DFT (r2SCAN) run on velikite (SnHgCu₂S₄) finished: a-axis length = 5.589 angstrom, lattice parameter c = 10.93 angstrom, D_calc = 5.590 g/cm3, avg. NN distance r_NN = 2.358 angstrom, shortest Sn–X distance (X in the first shell) = 2.442 angstrom, distance from tin to the furthest atom in its first coordination sphere = 2.442 angstrom [measured: a = 5.57 Å, density 5.56 g/cm³ (tetragonal, directly measured, not X-ray)]
DFT (PBEsol) run on Cd₆TeS₅ (space group P31m) finished: ΔE_f = -0.57 eV/atom
DFT (PBEsol) run on CoIrFe₄Si₂ (space group P-4m2) finished: V/N = 11.2 Å³ per atom
DFT (r2SCAN) run on Sn₂InAlBa₄Sb₂ (space group Pm) (remark: doubtful: it includes the strain energy of another functional's geometry) finished: ΔE_f = -0.84 eV/atom
MACE-MPA-0 (machine-learned potential) run on Li₇Pt (space group Fm-3m) finished: V/N = 15.9 Å³ per atom
PET-OMat-S (machine-learned potential) run on Mo₂W₆V₃ (space group C2/m) finished: ΔE_f = -0.08 eV/atom
hybrid DFT (HSE06) run on ordered Sn₀.₅Ge₀.₀₆₂₅Si₀.₄₃₇₅ (space group P-4) finished: computed E_g = 0.68 eV
TM run on barium titanium trisulfide (space group Pm-3m) finished: V/N = 22.0 Å³ per atom [measured: BaTiS3 (P63/mmc): volume 22.92 Å³/atom (diffraction)]
vdW-DF run on InSbSiTe₄, sheet, keeping the InSbGeTe₄ lattice finished: computed direct band gap = 0.432 eV
HSE06+D3 run on C4O2Se4 (space group P21/c) finished: computed E_g = 3.50 eV
DFT (LDA) run on α-molybdenum monoboride finished: computed E_g = 0.00 eV [measured: band gap 0 eV (α, metallic, no gap)]
DFT (LDA) run on NiRhTa₄ (space group I422) finished: ΔE_f = -0.28 eV/atom